Simulation summary

- 8H-zinc monosulfide in P63mc: LAK volume 20.3 Å³ per atom [experimental value: volume 19.71 Å³/atom (8-layer polytype, diffraction)]